Calculated properties

We ran r2SCAN+rVV10 on monoclinic P (space group P2/m) (remark: without LO-TO splitting) and found that its top zone-centre optical mode is 474 cm⁻¹. Experiment gives P (orthorhombic A17 black phosphorus, Cmce) a highest zone-centre phonon of 467 cm⁻¹ (Raman).
We ran r²SCAN on triclinic Ba3NbO6 (space group P1) (remark: without LO-TO splitting) and found that its top zone-centre optical mode is 728 cm⁻¹.
When fluorite-type AuIn2 is calculated with r²SCAN (remark: without LO-TO splitting), the top zone-centre optical mode is 119 cm⁻¹.
We ran r²SCAN on monoclinic La2ScRhO6 (space group P21/c) (remark: without LO-TO splitting) and found that its top zone-centre optical mode is 685 cm⁻¹.